{"compound": "InBAs2", "space_group": "R3m", "method": "r2SCAN meta-GGA", "atomic volume [Å³ per atom]": 20.8}
{"compound": "ScGaN2", "space_group": "P4/mmm", "system": "-2.4% uniaxial strain along [100]", "method": "PET-OMAD-S (machine-learned potential)", "atomic volume [Å³ per atom]": 10.3}
{"compound": "In4Al2N4AsP", "space_group": "Cm, monoclinic", "system": "uniaxial strain ε = +1% along [010]", "method": "PET-MAD-S 1.6+D3(BJ) (machine-learned potential)", "atomic volume [Å³ per atom]": 17.0}
{"compound": "ordered Zr0.5Ti0.5O2", "space_group": "Pc, monoclinic", "system": "biaxially strained by -1.2% in the (010) plane", "method": "CHGNet 0.3.0 (machine-learned potential)", "atomic volume [Å³ per atom]": 11.3}
{"compound": "InGaPAs", "space_group": "P3m1, trigonal", "method": "DFT (PBE)", "atomic volume [Å³ per atom]": 25.2}
{"compound": "trilithium bismuthide (Li3Bi)", "space_group": "P63/mmc, hexagonal", "system": "uniaxial strain ε = +1.6% along [11-20]", "method": "DFT-LDA", "atomic volume [Å³ per atom]": 20.0}
{"compound": "rock salt lead monosulfide", "system": "uniaxial strain ε = +2.4% along [001]", "lab value": "unstrained PbS (Fm-3m): volume 25.86 Å³/atom (120 K, diffraction)", "method": "r2SCAN meta-GGA", "atomic volume [Å³ per atom]": 27.1}
{"compound": "caesium bismuth bromide perovskite", "lab value": "volume 38.79 Å³/atom (diffraction)", "method": "DFT (PBEsol)", "atomic volume [Å³ per atom]": 38.0}
{"compound": "CaPbTi2O5Te", "space_group": "Amm2", "method": "DFT (PBE)", "atomic volume [Å³ per atom]": 17.6}
{"compound": "Cd3SSeTe", "space_group": "P3m1, trigonal", "method": "DFT-LDA", "atomic volume [Å³ per atom]": 28.1}
{"compound": "In3GaSe4", "space_group": "I-42m", "system": "+0.75% uniaxial strain along [001]", "method": "r2SCAN meta-GGA", "atomic volume [Å³ per atom]": 27.3}
{"compound": "Ti3V2N5", "space_group": "R-3m, rhombohedral", "system": "uniaxial strain ε = +1% along [0001]", "method": "r2SCAN meta-GGA", "atomic volume [Å³ per atom]": 9.2}
{"compound": "Al2SeS", "space_group": "Pmn21", "method": "LAK", "atomic volume [Å³ per atom]": 25.2}
{"compound": "lanthanum yttriate (LaYO3)", "space_group": "P3m1, trigonal", "system": "biaxially strained by -2.4% in the (0001) plane", "method": "DFT (PBEsol)", "atomic volume [Å³ per atom]": 14.3}
{"compound": "rock salt hafnium(IV) carbide", "space_group": "Fm-3m, cubic", "system": "biaxially strained by +1% in the (110) plane", "method": "optB88-vdW", "atomic volume [Å³ per atom]": 12.8}
{"compound": "Sn4CdS5", "space_group": "I-4m2, tetragonal", "method": "vdW-DF-C09", "remark": "doubtful: it relaxed to a cell whose proportions differ from the given one's by over 8%", "atomic volume [Å³ per atom]": 29.1}
{"compound": "MgCuPCl", "space_group": "P4/mmm, tetragonal", "method": "DFT (PBE)", "atomic volume [Å³ per atom]": 17.8}
{"compound": "TiWZn6", "space_group": "P4/mmm, tetragonal", "method": "PET-OMat-S (machine-learned potential)", "atomic volume [Å³ per atom]": 14.7}
{"compound": "IrPtGeSi", "space_group": "Pm", "system": "+3.6% biaxial strain in the (001) plane", "method": "DFT (PBE)", "atomic volume [Å³ per atom]": 16.2}
{"compound": "Ca2AgSn", "space_group": "Amm2, orthorhombic", "system": "uniaxial strain ε = -2.4% along [001]", "method": "PET-OMAD-S (machine-learned potential)", "atomic volume [Å³ per atom]": 26.9}
{"compound": "α-Sn", "space_group": "Fd-3m", "system": "+1% biaxial strain in the (001) plane", "lab value": "unstrained Sn (Fd-3m): volume 34.19 Å³/atom (diffraction)", "method": "PBE+D3(BJ)", "atomic volume [Å³ per atom]": 36.2}
{"compound": "Pb3S2Se", "space_group": "P-3m1, trigonal", "method": "DFT-LDA", "atomic volume [Å³ per atom]": 25.9}
{"compound": "Zr2Cd", "space_group": "I4/mmm, tetragonal", "method": "DFT (PBE)", "atomic volume [Å³ per atom]": 22.4}
{"compound": "CdSnO2", "space_group": "P4/mmm, tetragonal", "method": "DFT (PBEsol)", "atomic volume [Å³ per atom]": 14.5}